Simulation summary

When ordered AlSb0.75P0.25 (P-43m) is calculated with PET-OMat-S (machine-learned potential), the mean lattice thermal conductivity at 300 K is 30.28 W/(m K) and the mean lattice thermal conductivity at 300 K with a single isotope of each element is 31.23 W/(m K).
When Nb2Fe2SbAs (P-4m2) is calculated with DFT (PBEsol), the hole mass (harmonic mean over directions) is 0.994 m_e, the shear modulus (Hill average) is 93.83 GPa, the Young's modulus (Hill average) is 242.4 GPa, the highest zone-centre vibration of the computed cell is 354.3 cm⁻¹, the energy of mixing from NbFeSb and NbFeAs in the F-43m structure is 34.02 meV/atom and the Poisson's ratio (Hill average) is 0.292.
When diamond cubic silicon (Fd-3m) (at 2 GPa) is calculated with DFT (PBE), the Poisson's ratio (Hill average) is 0.232, the longitudinal speed of sound in a polycrystal is 8.838 km/s, the transverse speed of sound in a polycrystal is 5.218 km/s and the elastic Debye temperature is 634.1 K. When Si (Fd-3m) at ambient pressure is measured, the Poisson's ratio is 0.279, the longitudinal speed of sound is 8.4 km/s (298 K), the transverse speed of sound is 5.41 km/s and the Debye temperature is 645 K (single crystal, 280 K).
We ran DFT-LDA on TiSb2 (I4/mcm) and found that its density of states within about 0.4 eV of the Fermi level is 0.410 states/eV per atom.
When ordered Sc0.5Ga0.5N (Cm) is calculated with HSE06 hybrid DFT, the theoretical band gap is 2.97 eV.
We ran GLLB-SC on vacancy-ordered double perovskite cesium hexachlorostannate (Fm-3m) (remark: doubtful) and found that its hole mass (harmonic mean over directions) is 2.080 m_e.
We ran DFT (PBEsol) on TiCuAl (I4mm) and found that its lattice constant a is 2.831 Å, its lattice constant c is 10.54 Å, its density is 5.441 g/cm³ and its mean distance to the nearest neighbour is 2.585 Å.
We ran rev-vdW-DF2 on rocksalt yttrium monosulfide (Fm-3m) (+0.8% biaxial strain in the (001) plane) and found that its volume is 21.1 Å³/atom. Experiment gives unstrained YS (Fm-3m) a volume of 20.65 Å³/atom (diffraction).
We ran r2SCAN meta-GGA on rocksalt hafnium carbide (-1% biaxial strain in the (001) plane) and found that its resistivity from phonons at 300 K (in the basal plane) is 12.17 μΩ cm, its resistivity from phonons at 300 K (along c) is 13.16 μΩ cm, its electron-phonon coupling constant λ is 0.184 and its electrons' mean free path at 300 K is 26.11 nm. In the lab, unstrained HfC (Fm-3m) shows a resistivity of 37 μΩ cm (295 K, handbook value). In the lab, unstrained HfC (rock salt, Fm-3m) shows a resistivity of 45 μΩ cm.
We ran DFT (PBEsol) on zinc telluride (F-43m) (+1.5% biaxial strain in the (001) plane) and found that its volume is 28.2 Å³/atom. Experiment gives unstrained ZnTe (F-43m) a volume of 28.08 Å³/atom (diffraction).
When fcc lanthanum (+2% biaxial strain in the (001) plane, other dimensions held) is calculated with DFT (PBEsol) (remark: doubtful), the resistivity at 300 K is 92.8 μΩ cm. As measured, unstrained La (fcc, Fm-3m) has a resistivity of 65 μΩ cm (273.15 K, ideal resistivity, impurity part subtracted).
When BeCuS2 (P-4m2) is calculated with DFT (PBEsol), the formation energy is -0.61 eV/atom.
When delafossite ScCuO2 (R-3m) is calculated with r2SCAN meta-GGA (remark: doubtful: it includes the strain energy of another functional's geometry), the formation energy is -2.62 eV/atom.
When Hf2CuAl (P4/mmm) (on the lattice of Ti2CuAl) is calculated with PET-OMat-S (machine-learned potential), the elastic constant C44 is 118.7 GPa, the Poisson's ratio (Hill average) is 0.343, the longitudinal speed of sound in a polycrystal is 5.009 km/s, the transverse speed of sound in a polycrystal is 2.449 km/s and the elastic Debye temperature is 330.2 K.
When TaMoN2 (P-6m2) is calculated with r2SCAN+SOC, the density of states within about 0.2 eV of the Fermi level is 0.361 states/eV per atom.
We ran DFT (PBEsol) on zincblende gallium arsenide (+1.5% shear strain between [110] and [001]) and found that its electron effective mass is 0.02 m_e. Measurements on unstrained GaAs (cubic, F-43m) find an electron mass of 0.067 m_e (300 K).
We ran MACE-MPA-0 (machine-learned potential) on TiNb2 (P-3m1) and found that its volume is 17.9 Å³/atom.
We ran GW (G0W0@PBE) on ordered AlAs0.5Sb0.5 (P-4m2) (+1% biaxial strain in the (001) plane) and found that its theoretical smallest direct gap is 1.366 eV.
We ran DFT (PBEsol) on HfSiC2 (R3m) (-2.4% biaxial strain in the (0001) plane) and found that its energy relative to the unstrained cell is 16.99 meV/atom and its mean in-plane stress, positive in tension is -9.069 GPa.
We ran DFT (PBE) on hcp Sc (P63/mmc) and found that its volume is 24.7 Å³/atom. As measured, Sc (P63/mmc) has a volume of 25.00 Å³/atom (diffraction).
We ran DFT (PBEsol) on hexagonal magnesium diboride (at 5 GPa) and found that its lattice constant a is 3.035 Å, its lattice constant c is 3.455 Å, its density is 2.767 g/cm³, its mean distance to the nearest neighbour is 1.988 Å, its shortest distance from Mg to its first shell of neighbours is 2.461 Å and its longest distance from Mg to its first shell of neighbours is 2.461 Å. In experiments on MgB2 (P6/mmm) at ambient pressure, a = 3.082, c = 3.522 Å (300 K, powder X-ray diffraction) and the density is 2.63 g/cm³ (X-ray density).
We ran AM05 on yttrium hexaboride (Pm-3m) (at 5 GPa) and found that its volume is 9.4 Å³/atom.
When half-Heusler ScNiSb (F-43m) (+0.75% biaxial strain in the (001) plane) is calculated with PET-OMAD-S+D3(BJ) (machine-learned potential), the energy relative to the unstrained cell is 1.471 meV/atom and the mean in-plane stress, positive in tension is 1.751 GPa.
When ordered Ge0.5Si0.5O2 (I-4) is calculated with DFT-LDA, the formation energy is -2.42 eV/atom.